When Ga8Ru4Gd (I4/mmm) (biaxial ε_∥ = -1.5%, (001) plane) is calculated with PBEsol, the lattice constant a is 8.416 Å, the lattice constant c is 5.609 Å, the density is 9.358 g/cm³, the mean distance to the nearest neighbour is 2.596 Å, the shortest distance from Ru to its first shell of neighbours is 2.537 Å and the longest distance from Ru to its first shell of neighbours is 2.804 Å. We ran PBE+U on GaMnSr3O6 (C2/c) and found that its formation energy is -2.7 eV per atom. We ran HSE06@PBE on GaAl3Sb4 (P-43m) (biaxial ε_∥ = +1%, (001) plane) and found that its computed band gap is 0.9 eV. When AlGaIn2O6 (R3) is calculated with PBE, the formation energy is -1.9 eV per atom. When L12 MnPt3 (Pm-3m) (at 6 GPa) is calculated with PBEsol, the magnetic moment is 1.0 μB per atom. Experimentally, MnPt3 (Pm-3m) has a net moment of 1.01 μB/atom (give or take 0.08, on a bulk sample). When Cd2CaS3 (Cmmm) is calculated with PET-MAD-S 1.6 (machine-learned potential), the lowest optical phonon at the zone centre (negative if imaginary) is -114.2 cm⁻¹. When HgI (Fm-3m) is calculated with rev-vdW-DF2, the volume is 34 Å³ per atom. Measurements on HgI (I4/mmm) find a volume of 35.39 Å³/atom (diffraction). We ran rev-vdW-DF2 on MoSn2S6 (C2/m) (-2% uniaxial strain along [100]) and found that its volume is 21 Å³ per atom. We ran PET-OMat-S+D3(BJ) (machine-learned potential) on ZnSnN2 (F-43m) and found that its formation energy is 0.0 eV per atom. When TiZrHf2O8 (C222) (uniaxial strain ε = -0.8% along [001]) is calculated with r2SCAN, the lattice constant a is 5.590 Å, the lattice constant b is 10.36 Å, the lattice constant c is 5.531 Å, the density is 6.469 g/cm³, the mean distance to the nearest neighbour is 2.003 Å and the shortest distance from Ti to its first shell of neighbours is 1.955 Å. We ran HSE06@PBE on 4H-GaSe ([11-20] axis strained by +1%, remaining dimensions unchanged) and found that its computed smallest direct gap is 1.579 eV. When GaSe (P63mc) is measured, the band gap is 3.5 eV (film, 1 layer, 77 K, scanning tunnelling spectroscopy). We ran PET-OMAD-S (machine-learned potential) on TaSi7C8 (P3m1) and found that its volume is 11 Å³ per atom.